DFT results

PBEsol+DMFT gives a thin film exposing the (100) face of Ni₂SnY₂ (thickness ≈ 7 Å, indices referred to the ordered cell) a largest persistent d-electron local moment in the paramagnet of 0.062 Bohr magnetons, a highest instantaneous on-site magnetic moment of the d electrons of 1.007 Bohr magnetons and a quasiparticle mass renormalization of 1.124.
HSE06 hybrid DFT gives Ti6In2Se in Fm-3m a ΔHf of -0.40 eV/atom.
r2SCAN meta-GGA predicts that a neutral Zn antisite on the Cu site (site 2 of 3) in Ca₂Cu₄Si₃Zn in P-4m2 (30-atom host supercell) has an average outward breathing displacement of the defect's nearest neighbours of 0.075 Å and a maximum atomic displacement in the host lattice of 0.078 Å.
BLYP+D3(BJ) predicts that MgGe2O5 in C2/c (remark: doubtful: it includes the strain energy of another functional's geometry) has a ΔHf of -1.93 eV/atom.
DFT (PBEsol) gives the NSc₃Zn(10-10) surface in R-3c (5.3 Å slab) a WF of 3.17 eV.
Experiment gives Ag2S (P21/c) a volume of 18.95 Å³/atom (diffraction). PET-OMAD-S (machine-learned potential) predicts that Ag₂S in P2₁2₁2₁ has a volume per atom of 17.4 Å3/atom.
r2SCAN+D3(BJ) gives the BrHOSr(11-20) surface in P6₃mc (8.3 Å slab) an electron affinity (EA) of 1.42 eV.
r2SCAN meta-GGA predicts that a neutral Rh-site vacancy in BaGa₄Pt₂Rh in R-3m (32-atom host supercell) has a N(E) within ~0.4 eV of EF of 0.381 states/eV per atom.